First-principles data

ZnFe2HfO6 in R3, No. 146 by PBE0 -> net spin moment 0.00 Bohr magnetons per atom
Co2Ti2SiGe in P-6m2, No. 187, same cell size and shape as Co2Ni2SiGe by LDA -> net spin moment 0.00 Bohr magnetons per atom
Ir2Co3 in Immm, No. 71, (001) in-plane biaxial strain of -2.25% by r2SCAN -> net spin moment 1.22 Bohr magnetons per atom
NbVO4 in Pmn2_1, No. 31, ε = +2.25% along [010], all other strain components zero by PBE -> net spin moment 0.33 Bohr magnetons per atom
SrV2P4O14 in P-1, No. 2, uniaxial [010] strain of +1.5% by r2SCAN -> net spin moment 0.19 Bohr magnetons per atom
BaSrCoNiO5 in Pmmm, No. 47, at 8 gigapascals by PBE -> net spin moment 0.46 Bohr magnetons per atom
Mn6ZnPbC2 in P4/mmm, No. 123, same cell size and shape as Mn6ZnGaC2 by PBE -> net spin moment 0.81 Bohr magnetons per atom
Mn3Ru3In2C2 in P-4m2 by PBE -> net spin moment 0.62 Bohr magnetons per atom
TaNbCo4 in P-6m2, No. 187, in the ferromagnetic phase by r2SCAN (remark: doubtful) -> net spin moment 0.82 Bohr magnetons per atom
NaMn2InTe4 in I-42m by r2SCAN+rVV10 -> net spin moment 0.00 Bohr magnetons per atom
Mn4SSeTe2 in R3m, No. 160 by LAK -> net spin moment 2.50 Bohr magnetons per atom
MnFePd6 in P4/mmm, on the lattice of MnFeNi6 by PBEsol -> net spin moment 0.98 Bohr magnetons per atom
BaFeO3 in Pm-3m, No. 221, in the ferromagnetic phase by WC -> net spin moment 0.71 Bohr magnetons per atom [experimental value: BaFeO3 (cubic perovskite, Pm-3m): saturation moment per atom 0.7 μB (powder, in a saturating field, magnetisation)]
β-Fe2PO5 in I4_1/amd, No. 141, uniaxial [110] strain of -1% by r2SCAN -> net spin moment 0.00 Bohr magnetons per atom
CrBr2 in P-3m1, at 3 GPa by PBE -> net spin moment 1.33 Bohr magnetons per atom
Ca2CuFeO4 in P4/mmm, No. 123, (001) in-plane biaxial strain of +3.6% by RPBE -> net spin moment 0.45 Bohr magnetons per atom
Fe4SbAs in F-43m, No. 216 by PBE -> net spin moment 1.18 Bohr magnetons per atom
WTi2ReS8 in P-6m2, No. 187, (0001) in-plane biaxial strain of +1.6% by PBE (remark: doubtful: the cells may be in different spin or electronic states, so their differences needn't come from the stated change) -> net spin moment 0.00 Bohr magnetons per atom
MnAl in P4/mmm, No. 123 by revTPSS -> net spin moment 1.17 Bohr magnetons per atom
AgCrTe2 in R3m, No. 160, (0001) in-plane biaxial strain of +1% by revPBE+U -> net spin moment 0.75 Bohr magnetons per atom
BiNiPbO5 in C2/m, No. 12 by PBE+U -> net spin moment 0.23 Bohr magnetons per atom
CuCrNI in R3m, No. 160, at 1 gigapascals by rev-vdW-DF2 (remark: not the ground state) -> net spin moment 0.80 Bohr magnetons per atom
Fe2CoNi in P4/mmm, No. 123 by PBE -> net spin moment 1.98 Bohr magnetons per atom
MnNi4Co5 in P3m1, No. 156, uniaxial [1-100] strain of +1.5% by PBEsol -> net spin moment 0.92 Bohr magnetons per atom